Simulation summary

Dy4GaSbS9 [Aea2] by HSE06, corrected for spin-orbit coupling (remark: 4f levels left out) -> theoretical energy band gap 3.09 eV; vs experimental value: band gap 2.58 eV (orthorhombic)
filled skutterudite LaRu4Sb12 by revPBE -> cell parameter a 9.437 Å; vs experimental value: a = 9.273 Å
CaSnSiO5 [C2/c] by r²SCAN+D4 -> volume 12.2 Å3/atom; vs experimental value: volume 12.13 Å³/atom (300 K, diffraction)
monoclinic CuO [C2/c, monoclinic] by HSE06+D3 -> theoretical direct band gap 3.07 eV